DFT results

[DFT-PBE] Ag6InSn [P4/mmm] (remark: without LO-TO splitting): highest zone-center phonon frequency = 138 cm⁻¹
[PET-OMAD-S (machine-learned potential)] AuAg2Sn3 [Fmm2]: volume = 21.2 Å³ per atom
[DFT-PBEsol] MoFe2Al [I4/mmm], +0.75% biaxial strain in the (001) plane: density of states within about 0.4 eV of the Fermi level = 0.690 states/eV per atom, largest spin moment on one atom = 1.029 μB, energy relative to the unstrained cell = 1.393 meV/atom, mean in-plane stress, positive in tension = 2.815 GPa
[DFT-PBE] 4H-SiC [P63mc], -1.5% biaxial strain in the (0001) plane (remark: without LO-TO splitting): highest zone-center phonon frequency = 910 cm⁻¹ [observed: unstrained SiC (3-layer polytype, F-43m): highest zone-centre phonon = 795 cm⁻¹ (Raman)]
[revPBE] Ti2STe2Se, freestanding sheet, +1% biaxial strain in its plane: work function = 4.88 eV
[DFT-PBE] CoCu [C2/m], +0.8% uniaxial strain along [100]: lattice constant a = 9.159 Å, lattice constant b = 2.509 Å, lattice constant c = 4.436 Å, density = 8.855 g/cm³, mean distance to the nearest neighbour = 2.454 Å, shortest distance from Cu to its first shell of neighbours = 2.470 Å
[PET-MAD-S 1.6 (machine-learned potential)] PdNiGe2 [P21/m]: volume = 14.8 Å³ per atom
[Stillinger-Weber (force field)] Zn2SeTe [P3m1]: volume = 25.6 Å³ per atom
[TPSS] AuSb4 [C2/c]: density of states within about 0.2 eV of the Fermi level = 0.496 states/eV per atom
[SevenNet-l3i5+D3(BJ) (machine-learned potential)] Zn3In2Te6 [P3m1]: volume = 30.8 Å³ per atom
[LAK] VO [I4/mmm]: largest spin moment on one atom = 2.546 μB
[DFT-PBEsol] WSe2, freestanding sheet (remark: without LO-TO splitting): highest zone-center phonon frequency = 266 cm⁻¹
[DFT (LDA)] PbZnSe2, freestanding sheet, +4.5% biaxial strain in its plane: lowest optical phonon at the zone centre (negative if imaginary) = 23.02 cm⁻¹
[DFT-PBEsol] InGaSb2 [P3m1]: elastic constant C44 = 19.75 GPa, Poisson's ratio (Hill average) = 0.277, Vickers hardness (empirical estimate) = 3.637 GPa, longitudinal speed of sound in a polycrystal = 3.723 km/s, transverse speed of sound in a polycrystal = 2.069 km/s, elastic Debye temperature = 217.1 K
[DFT-r2SCAN] Li6CS [P-6m2], -1.5% biaxial strain in the (0001) plane: density of states within about 0.2 eV of the Fermi level = 0.096 states/eV per atom
[DFT-r2SCAN] AlB2N3 [Cmc21], -0.8% biaxial strain in the (010) plane: mean electron effective mass = 0.83 electron masses
[PBE+D3(BJ)] NbSSe [P63mc], on the lattice of MoSSe: mean distance to the nearest neighbour = 2.477 Å, mean distance from the Nb site to its 6 nearest neighbours = 2.501 Å
[DFT-PBEsol] Au5Cu3Sn8 [P-3m1]: lattice constant a = 4.256 Å, lattice constant c = 21.23 Å, density = 10.59 g/cm³, mean distance to the nearest neighbour = 2.675 Å
[LDA (VWN)] spinel ZnAl2S4: calculated smallest direct gap = 2.328 eV
[DFT-r2SCAN] GaInB2As4 [P4/mmm] (remark: doubtful): density of states within about 0.2 eV of the Fermi level = 0.494 states/eV per atom
[SevenNet-l3i5 (machine-learned potential)] AlPO4 [P63mc]: volume = 17.8 Å³ per atom [observed: AlPO4 (P3121): volume = 12.86 Å³/atom (diffraction)]
[DFT-PBEsol] RuCo2Cu [Imm2], -1.5% uniaxial strain along [010]: volume = 11.3 Å³ per atom
[WC] orthorhombic InS [Pnnm]: calculated band gap = 0.49 eV [observed: band gap = 2.11 eV (orthorhombic, single crystal, 10 K, optical absorption)]
[SCAN] CaPbHfTiO6 [P-42c] (remark: doubtful: it includes the strain energy of another functional's geometry): energy relative to the I-4 order = 8.369 meV/atom
[MACE-MPA-0+D3(BJ) (machine-learned potential)] rock salt RbF [Fm-3m]: volume = 22.4 Å³ per atom [observed: volume = 22.43 Å³/atom (diffraction)]
[DFT-PBE] Mn2AlB2 MAB phase [Cmmm]: spin polarisation near the Fermi level = 30.27 %, largest spin moment on one atom = 0.411 μB, Drude plasma energy (mean over directions) = 2.551 eV, resistivity times mean free path, ρλ (mean over directions) = 19.48 10⁻¹⁶ Ω m² [observed: ordered moment = 0.71 μB (for Mn, 1.6 K, neutron powder diffraction)]
[HSE06@PBE] Mg3GeO4 [Cm], at 3 GPa: calculated smallest direct gap = 3.826 eV
[DFT-PBE] TaGe [P63/mmc]: lowest optical phonon at the zone centre (negative if imaginary) = 30.89 cm⁻¹
[PET-MAD-S 1.6 (machine-learned potential)] Ga5P2As2Sb [Imm2], on the lattice of Al5P2As2Sb: shear modulus (Hill average) = 41.34 GPa, Young's modulus (Hill average) = 101.4 GPa, Poisson's ratio (Hill average) = 0.227, longitudinal speed of sound in a polycrystal = 4.887 km/s, transverse speed of sound in a polycrystal = 2.905 km/s, elastic Debye temperature = 336.1 K
[DFT-HSE06] MnS2 [Fd-3m], spins alternating (001) planes: largest spin moment on one atom = 3.208 μB [observed: MnS2 (Pa-3): ordered moment = 5 μB (for Mn, 4.2 K)]
[revPBE+D3(BJ)] ZnCl2, sheet, -1% biaxial strain in its plane (remark: without LO-TO splitting): highest zone-center phonon frequency = 285 cm⁻¹
[r2SCAN+rVV10] PtFe [P4/mmm]: density of states within about 0.2 eV of the Fermi level = 0.660 states/eV per atom, spin polarisation near the Fermi level = -47.34 %, largest spin moment on one atom = 3.011 μB [observed: PtFe (chemically ordered): ordered moment = 2.8 μB (for Fe, neutron diffraction)]